Calculations on tetragonal strontium dicarbide with DFT (PBEsol) yield a mean atomic volume of 18.4 Å3/atom. Experiment gives SrC2 (I4/mmm) a volume of 19.09 Å³/atom (diffraction).

With hybrid DFT (HSE06), we obtain for Ni3Sb in P6_3/mmc, hexagonal a computed band gap of 0.00 eV.

With DFT (PBEsol), we obtain for LaLuO3 in P-6m2 a computed E_g (direct) of 2.025 eV. Experimentally, LaLuO3 (Pnma) has an optical gap of 5.6 eV (at an unstated temperature, on a single crystal).

With r²SCAN+rVV10, we obtain for CsNaLi4AsP in Pmm2 a mean atomic volume of 23.0 Å3/atom.